We ran r2SCAN+D3(BJ) on MgGeAs2 (R-3m) and found that its V/N is 19.5 Å^3/atom.
Experiment gives Ge (Fd-3m) a volume of 22.63 Å³/atom (diffraction). We ran DFT-PBEsol on BC8 germanium and found that its V/N is 21.0 Å^3/atom.
When Sc$_{4}$In$_{3}$N$_{7}$ (R-3m, no. 166) (R-3m order with 43% unlike pairs) is calculated with WC, the V/N is 11.9 Å^3/atom.
We ran r2SCAN+rVV10 on ZnPb$_{3}$O$_{4}$ (P4mm, no. 99) (-0.5% uniaxial strain along [100]) and found that its V/N is 17.9 Å^3/atom.